* TaAsO5 (P4/nmm, tetragonal), uniaxial strain ∥ [110]: -1.2%: optPBE-vdW theoretical direct band gap 3.590 eV
* spinel CdIn2O4: PBE0 theoretical direct band gap 3.325 eV
* KYPo2 (P6_3/mmc, hexagonal): r²SCANh theoretical direct band gap 2.715 eV
* Al2CO (I-42d), +1% uniaxial strain along [100]: HSE06 theoretical direct band gap 3.265 eV
* Ag2HgSiS2Te2 (Fmm2, orthorhombic): HSE12+SOC theoretical direct band gap 1.131 eV
* CaTiO3 (Imma, orthorhombic), in the CaSnO3 lattice: SCAN theoretical direct band gap 2.415 eV [experimental value: unstrained CaTiO3 (orthorhombic perovskite, Pnma): smallest direct gap = 3.5 eV (Gamma-Gamma, approximate)]
* Cd3Zn4Se7 (R3m, rhombohedral), biaxial ε_∥ = -1%, (0001) plane: HSE06 theoretical direct band gap 1.698 eV, total energy per atom referenced to zero strain 1.661 meV/atom, avg. in-plane stress (+ = tension) -1.053 GPa
* SrTe (P6_3/mmc, hexagonal), +2.4% axial strain along [11-20] at fixed cross-section: r²SCAN+D3(BJ) theoretical direct band gap 2.541 eV [experimental value: unstrained SrTe (Fm-3m): smallest direct gap = 3.6 eV (optical spectroscopy)]
* In2Al5As4P3 (R3m, rhombohedral), biaxial ε_∥ = -0.5%, (0001) plane: vdW-DF-cx theoretical direct band gap 1.125 eV
* SnS2 (I-42d, tetragonal): HSE06 theoretical direct band gap 3.018 eV [experimental value: SnS2 (P-3m1): smallest direct gap = 2.88 eV (optical measurement)]
* Ag2SeI4 (I4/m, tetragonal): optB88-vdW theoretical direct band gap 1.306 eV
* Mg3CdSSeTe2 (Cm, monoclinic), at a pressure of 2 GPa: optB88-vdW theoretical direct band gap 1.619 eV
* HfZrSe2Te2 (Cm, monoclinic), (100)-plane biaxial strain: +3%, cell clamped out of plane: HSE06+D3(BJ) theoretical direct band gap 0.378 eV, total energy per atom referenced to zero strain 15.78 meV/atom, avg. in-plane stress (+ = tension) 3.270 GPa
* BeCd2S3 (P3m1, trigonal): M06-SX theoretical direct band gap 2.623 eV
* La2Sn2S3OCl2 (Pm), on the lattice of La2Pb2S3OCl2: HSE06 theoretical direct band gap 2.359 eV
* NaScPb2O6 (R3), +0.5% biaxial strain in the (10-10) plane: HSE06 theoretical direct band gap 1.995 eV
* Ge2Si (P3m1, trigonal): GW (G0W0 from HSE06) theoretical direct band gap 1.694 eV
* Mg3ZnO4 (P3m1, trigonal), biaxial ε_∥ = -0.75%, (0001) plane: PBE0 theoretical direct band gap 4.557 eV
* NaIF (I4/mmm): HSE06 theoretical direct band gap 1.567 eV
* MgO (P42/mnm), -1.5% uniaxial strain along [110], other dimensions held: LDA (VWN) theoretical direct band gap 3.489 eV [experimental value: unstrained MgO (rock-salt, Fm-3m): band gap = 7.8 eV (approximate)]
* MnAlGe (Pnma, orthorhombic): HSEsol theoretical direct band gap 2.003 eV
* Ba2NH (R3m, rhombohedral): mBJ theoretical direct band gap 2.376 eV
* 2H-WS2: GAM theoretical direct band gap 1.772 eV [experimental value: smallest direct gap = 2.0 eV (300 K, A exciton transition energy, exciton binding not added)]
* InAl2SbAs2 (P3m1): r²SCAN0 theoretical direct band gap 1.924 eV
* CdSe (R3m, rhombohedral), in the CdS lattice: GW (G0W0 from r²SCAN) theoretical direct band gap 1.752 eV [experimental value: unstrained CdSe (wurtzite, P63mc): band gap = 1.73 eV]
* B7P2Bi3Sb2 (R3m, rhombohedral), at a pressure of 7.5 GPa: HSE06 theoretical direct band gap 1.002 eV
* MgZn5CdSe7 (Cm): GW (G0W0 from r²SCAN) theoretical direct band gap 2.503 eV
* Ca2CdO3 (P-3m1, trigonal): LDA theoretical direct band gap 2.584 eV
* CsIrS2 (P6_3/mmc, hexagonal): HSE06 theoretical direct band gap 2.388 eV
* ScInAl2N4 (P-4m2, tetragonal), at a pressure of 15 GPa: DD-r²SCANH theoretical direct band gap 4.088 eV
* Cd3Ga3As3SeS2 (Cm, monoclinic), in the Cd3Ga3Sb3SeS2 lattice: HSE06 theoretical direct band gap 0.477 eV
* CsInS2 (R-3m, rhombohedral): PBEsol theoretical direct band gap 1.977 eV